Simulation summary

In experiments on AlOCl (Pmmn), the density is 2.6 g/cm³ (powder, X-ray density, X-ray diffraction). HSE06+D3 predicts that orthorhombic AlOCl [#59] has a theoretical lowest direct bandgap of 7.75 eV, a density ρ of 3.00 g cm⁻³ and a signed distance to the hull of all other phases (positive above) of 14 meV per atom.

HSE06 predicts that LuBN2 [R-3m] has a theoretical lowest direct bandgap of 4.65 eV.

HSE06 predicts that orthorhombic Cu3I2Cl [#62] has a theoretical lowest direct bandgap of 2.75 eV.

HSE06 gives orthorhombic SrAl2S4 [#66] a theoretical lowest direct bandgap of 5.02 eV.

HSE06 gives monoclinic AuPS4 [#5] a theoretical lowest direct bandgap of 1.89 eV.

HSE06 gives orthorhombic KSi3P3 [#31] a theoretical lowest direct bandgap of 1.78 eV.

HSE06 predicts that ReO3Br [Pmn21] has a theoretical lowest direct bandgap of 2.09 eV.

HSE06 gives tetragonal Tl2MgF4 [#139] a theoretical lowest direct bandgap of 4.63 eV.

HSE06 gives orthorhombic KSiHS [#62] a theoretical lowest direct bandgap of 2.08 eV.

HSE06 predicts that αII-VO(PO4) has a theoretical lowest direct bandgap of 3.72 eV.

HSE06 predicts that monoclinic NaYGa2Br6 [#14] has a theoretical lowest direct bandgap of 4.13 eV.

HSE06 predicts that wolframite-type ZnWO4 has a theoretical lowest direct bandgap of 4.43 eV.

r2SCAN predicts that K2AsF5 [Cmcm] has a theoretical lowest direct bandgap of 5.89 eV.

Experimentally, CuInTe2 (I-42d) has a band gap of 0.95 eV. HSE06 gives chalcopyrite CuInTe2 a theoretical lowest direct bandgap of 1.02 eV.

HSE06 predicts that spinel CdIn2O4 [Fd-3m] has a theoretical lowest direct bandgap of 2.65 eV.

HSE06 predicts that orthorhombic CeHf2O6 [#59] has a theoretical lowest direct bandgap of 4.01 eV.